Formula, Space group, Case, Method, Average volume per atom [Å3/atom], experiment
orthorhombic Ir₈FeCo, Cmmm, -, r²SCAN, 14, -
TaNbWMo, F-43m, +2.25% uniaxial strain along [001], PBEsol, 17, -
WC-type niobium nitride, -, 1.5 GPa, PBEsol, 11, NbN (P-6m2) at ambient pressure: volume 10.44 Å³/atom (diffraction)
Ga6AsSb5, R3, -, PBEsol, 27, -
monoclinic C₆FI₂N₃O₆, C2, 1 GPa, optB88-vdW, 15, -
L10-ordered FeAu, -, -, r²SCAN, 15, -
trigonal Pt₅SSe₈Te, P3m1, (0001) plane strained biaxially by -1%, rev-vdW-DF2, 21, -
Ba4Ta2O9, P63/m, at 12 GPa, optPBE-vdW, 16, Ba4Ta2O9 (P63/m) at ambient pressure: volume 17.83 Å³/atom (diffraction)
orthorhombic ordered Cd₀.₅Mg₀.₅O, Cmc2₁, -, PBEsol, 13, -
monoclinic PdNi₂AsTe, P2₁/m, -, SevenNet-0 (machine-learned potential), 17, -
Ba4BiO6, R-3c, -, HSE06, 19, -
LiBr, P63mc, at 3 GPa, PBEsol, 22, LiBr (Fm-3m) at ambient pressure: volume 20.81 Å³/atom (diffraction)
monoclinic K₄TlInCl₆, C2/m, -, PET-OMAD-S (machine-learned potential), 31, -
GaB2As2Sb, Imm2, -, r2SCAN+rVV10, 18, -
IrAg2CuAl4, P3m1, +0.5% biaxial strain in the (0001) plane, BEEF-vdW, 16, -
monoclinic In₃AlP₂Sb₂, Pm, -, r²SCAN, 29, -
rhombohedral In₆Al₂Sb₃As₅, R3m, 4 GPa, SOGGA, 27, -
trigonal Zn₃Se₂Te, P3m1, -, SevenNet-0 (machine-learned potential), 26, -
monoclinic Sr₂Co₂CP₂, C2/m, -, r²SCAN, 17, -
trigonal W₂SSe₂Te, P3m1, (0001) plane strained biaxially by +1.6%, rev-vdW-DF2, 22, -
PbCO3, Pmmn, at 8 GPa, r2SCAN+rVV10, 11, PbCO3 (Pnma) at ambient pressure: volume 13.50 Å³/atom (diffraction)
hexagonal CoCu₇, P-6m2, -, PET-OMat-S (machine-learned potential), 13, -
Pb2SrCaTe4, P2/m, -, PET-MAD-S 1.6 (machine-learned potential), 35, -
monoclinic Hf₂CoAl₄, Cm, -, PET-OMat-S (machine-learned potential), 17, -